Calculated properties

MS2 run on FeCuK2Br6 in P4/mmm finished: density of states within about 0.2 eV of the Fermi energy = 0.238 states/eV per atom, spin polarization near the Fermi level = 27.52 %, largest local spin magnetic moment μ_spin = 3.319 Bohr magnetons
GFN1-xTB (tight binding) run on GeC7 in P-6m2, on the lattice of SiC7 finished: density of states within about 0.2 eV of the Fermi energy = 0.094 states/eV per atom
WC run on ZrMoN2 in R-3m finished: density of states within about 0.2 eV of the Fermi energy = 0.540 states/eV per atom, Fermi-surface average of v_F = 4.755 10⁵ m/s
SCAN run on NiTi2HfSi4 in Pm, +1.5% biaxial strain in the (100) plane finished: density of states within about 0.2 eV of the Fermi energy = 0.527 states/eV per atom
MS2 run on InGaNSb in Pmc21, -1% uniaxial strain along [001] finished: density of states within about 0.2 eV of the Fermi energy = 0.113 states/eV per atom
PBEsol run on ordered Hf0.5Zr0.5N in P4/mmm finished: density of states within about 0.2 eV of the Fermi energy = 0.299 states/eV per atom, Fermi-surface average of v_F = 10.51 10⁵ m/s
PBEsol run on GaNi3Li2 in R-3m finished: density of states within about 0.2 eV of the Fermi energy = 0.597 states/eV per atom, VRH shear modulus G = 54.16 GPa, modulus of elasticity (Hill average) = 139.0 GPa, single-crystal elastic constant C11 = 185.4 GPa, single-crystal elastic constant C12 = 67.80 GPa, single-crystal elastic constant C13 = 64.65 GPa
PBEsol run on SnCdO2Se in P4/mmm finished: density of states within about 0.2 eV of the Fermi energy = 0.209 states/eV per atom
PBE run on AlBSb2 in R3m (remark: doubtful) finished: density of states within about 0.2 eV of the Fermi energy = 0.048 states/eV per atom
PBEsol run on PtRu in P-6m2, at 6 GPa finished: density of states within about 0.2 eV of the Fermi energy = 1.319 states/eV per atom, Fermi-surface average of v_F = 3.747 10⁵ m/s
PBEsol run on AlNiReLu in F-43m, +1.2% biaxial strain in the (001) plane finished: density of states within about 0.2 eV of the Fermi energy = 0.808 states/eV per atom, ΔE vs. the undeformed cell = 2.245 meV atom⁻¹, ⟨σ_∥⟩ (tension positive) = 1.987 GPa
PBE run on MoCu in P4/nmm finished: density of states within about 0.2 eV of the Fermi energy = 0.617 states/eV per atom, Fermi-surface average of v_F = 4.105 10⁵ m/s
r2SCAN run on NiFeMn2 in P4mm finished: density of states within about 0.2 eV of the Fermi energy = 0.925 states/eV per atom, Fermi-surface average of v_F = 2.516 10⁵ m/s, spin polarization near the Fermi level = 30.63 %, largest local spin magnetic moment μ_spin = 2.907 Bohr magnetons
SCAN run on NiCu4 in R-3m finished: density of states within about 0.2 eV of the Fermi energy = 0.452 states/eV per atom
revPBE run on NiCoSi4 in P4/mmm, -1.2% biaxial strain in the (001) plane finished: density of states within about 0.2 eV of the Fermi energy = 0.196 states/eV per atom, ΔE vs. the undeformed cell = 2.441 meV atom⁻¹, ⟨σ_∥⟩ (tension positive) = -2.522 GPa
LDA run on Al2TiAg in P-6m2, on the lattice of AgCuAl2 finished: density of states within about 0.2 eV of the Fermi energy = 0.505 states/eV per atom, Fermi-surface average of v_F = 4.034 10⁵ m/s
r2SCAN run on SnWO4 in P4/mmm finished: density of states within about 0.2 eV of the Fermi energy = 0.663 states/eV per atom
LDA run on Zr4CN3 in Cmmm, +1.5% biaxial strain in the (001) plane, other dimensions held finished: density of states within about 0.2 eV of the Fermi energy = 0.295 states/eV per atom
PBE+D3(BJ) run on TaHfVS6 in P3m1 finished: density of states within about 0.2 eV of the Fermi energy = 0.345 states/eV per atom, spin polarization near the Fermi level = 36.53 %, largest local spin magnetic moment μ_spin = 1.099 Bohr magnetons
PW91 run on WVCAs in R3m finished: density of states within about 0.2 eV of the Fermi energy = 0.599 states/eV per atom, Fermi-surface average of v_F = 3.093 10⁵ m/s
PBEsol+SOC run on Li in Im-3m finished: density of states within about 0.2 eV of the Fermi energy = 0.484 states/eV per atom, Fermi-surface average of v_F = 8.337 10⁵ m/s, VRH shear modulus G = 4.33 GPa, modulus of elasticity (Hill average) = 11.73 GPa, single-crystal elastic constant C11 = 14.66 GPa, single-crystal elastic constant C12 = 13.02 GPa; vs experiment: shear modulus = 4 GPa (298 K, Hill average of elastic constants measured by nanoindentation), Young's modulus = 11.47 GPa, C11 = 13.4 GPa (single crystal, 298 K), C12 = 11.4 GPa (bcc, 298 K)
PBE run on AgHf2 in I4/mmm finished: density of states within about 0.2 eV of the Fermi energy = 0.418 states/eV per atom, Fermi-surface average of v_F = 4.512 10⁵ m/s
PBE run on Cu2Co3 in P3m1 finished: density of states within about 0.2 eV of the Fermi energy = 0.831 states/eV per atom, spin polarization near the Fermi level = -59.86 %, largest local spin magnetic moment μ_spin = 1.633 Bohr magnetons
PBE run on Co4NiAl5 in P4/m, -3.6% biaxial strain in the (001) plane, other dimensions held finished: density of states within about 0.2 eV of the Fermi energy = 0.523 states/eV per atom, spin polarization near the Fermi level = 24.26 %, largest local spin magnetic moment μ_spin = 0.210 Bohr magnetons, ΔE vs. the undeformed cell = 39.63 meV atom⁻¹, ⟨σ_∥⟩ (tension positive) = -16.09 GPa